Ta2NbN3 (space group P-62m) (-1% biaxial strain in the (0001) plane) was studied in GGA-PBE, where its DOS near E_F (about ±0.4 eV) equals 0.072 states/eV per atom, its strain-induced change in total energy equals 5.696 meV per atom and its average in-plane normal stress (+ tensile, − compressive) equals -8.000 GPa.
CdZn3S4 (space group P3m1) (+3% biaxial strain in the (0001) plane, other dimensions held) was studied in GGA-PBEsol, where its hole conductivity effective mass (directional harmonic mean) equals 0.495 m_e, its strain-induced change in total energy equals 16.74 meV per atom and its average in-plane normal stress (+ tensile, − compressive) equals 4.366 GPa.
GeSi7 (space group No. 6) (ε_[001] = -1.2%, uniaxial) was studied in Tersoff (force field), where its lowest q = 0 optical phonon frequency ν_opt (minus sign if imaginary) equals 136.0 cm-1.
Within HSE, BaMgZrTiO6 (space group No. 216) is found to have a theoretical E_g of 2.84 eV.
La2OSe2 (space group No. 62) (at the lattice parameters of Gd2OSe2) was studied in HSE, where its theoretical smallest direct gap equals 2.030 eV.
SiGe (space group No. 62) (+3% uniaxial deformation along [010], cell otherwise fixed) was studied in GGA-PBE, where its strain-induced change in total energy equals 9.222 meV per atom and its uniaxial stress σ (positive in tension) equals 4.249 GPa.
TaSbO5 (space group Amm2) was studied in GGA-PBE, where its relative energy E_rel (reference: Pmma ordering) equals -6.079 meV per atom.
In2Ga2P3Sb (space group Amm2) was studied in PBE+D4, where its V/N equals 24.8 Å^3/atom.
W4S5Se3 (space group No. 8) (ordered, space group Cm, 50% unlike pairs) was studied in GFN1-xTB (tight binding) (remark: doubtful: it relaxed to a cell whose proportions differ from the given one's by over 8%), where its V/N equals 17.6 Å^3/atom.
Within PET-OMat-S (machine-learned potential), Pb2ZrTiO6 (space group No. 107) ((001) plane strained biaxially by -0.75%) is found to have a strain-induced change in total energy of 0.394 meV per atom and an average in-plane normal stress (+ tensile, − compressive) of -0.510 GPa.
Within GGA-PBEsol, CO2 (space group No. 180) (remark: without LO-TO splitting) is found to have a highest-frequency Γ mode without LO–TO splitting of 1241 cm-1. Experimentally, CO2 (alpha-CO2 (cubic), Pa-3) has a highest zone-centre phonon of 2344 cm⁻¹ (film, 65 K, infrared transmission spectroscopy).
NbMo2S3Se3 (space group No. 156) ((0001) plane strained biaxially by +2.25%) was studied in GFN1-xTB (tight binding) (remark: doubtful: it relaxed to a cell whose proportions differ from the given one's by over 8%), where its DOS near E_F (about ±0.2 eV) equals 0.584 states/eV per atom, its strain-induced change in total energy equals 8.863 meV per atom and its average in-plane normal stress (+ tensile, − compressive) equals 3.313 GPa.
Within GGA-PBEsol, In2GaAs3 (space group No. 156) ((0001) plane strained biaxially by +4.5%) is found to have a strain-induced change in total energy of 36.42 meV per atom and an average in-plane normal stress (+ tensile, − compressive) of 4.627 GPa.
Ta6TiSiC4 (space group No. 187) was studied in MACE-MPA-0 (machine-learned potential) (remark: without LO-TO splitting), where its highest-frequency Γ mode without LO–TO splitting equals 591 cm-1.
InGaAl2O6 (space group R3) was studied in GGA-PBE, where its ε(0) equals 14.0.
Ni5Ge3 (space group No. 15) was studied in GGA-PBEsol, where its a-axis length equals 10.69 Å, its cell length b equals 6.656 Å, its lattice constant c equals 6.286 Å, its mass density equals 8.850 g cm⁻³, its mean nearest-neighbour distance equals 2.359 Å and its lattice parameter β (conventional cell) equals 120.9 deg.